Computed values

PBE gives PbTiO3 (P4mm) (at 4 GPa) a volume of 12.7 Å³/atom. Experiment gives PbTiO3 (P4mm) at ambient pressure a volume of 12.66 Å³/atom (90 K, diffraction).

PBEsol predicts that wurtzite CuI (P6₃mc) has a volume of 26.2 Å³/atom. As measured, CuI (P63mc) has a volume of 28.51 Å³/atom (diffraction).

PBE predicts that ZnMgSSe (Pmm2) has a volume of 23.3 Å³/atom.

PBE gives rocksalt LaS a volume of 25.8 Å³/atom. In experiments on LaS (Fm-3m), the volume is 24.24 Å³/atom (diffraction).

PET-OMat-S (machine-learned potential) predicts that AlGaBP₃ (P3m1) has a volume of 17.7 Å³/atom.

PET-OMAD-S (machine-learned potential) gives ε-ZrH2 (I4/mmm) a volume of 8.9 Å³/atom. Experimentally, ZrH2 (I4/mmm) has a volume of 9.25 Å³/atom (diffraction).

PET-OMat-S (machine-learned potential) gives α-CaF₂ (-1.5% biaxial strain in the (001) plane) a volume of 13.7 Å³/atom. Measurements on unstrained CaF2 (Fm-3m) find a volume of 13.58 Å³/atom (diffraction).

r2SCAN+D3(BJ) gives w-BN a volume of 5.9 Å³/atom. As measured, BN (F-43m) has a volume of 5.91 Å³/atom (diffraction).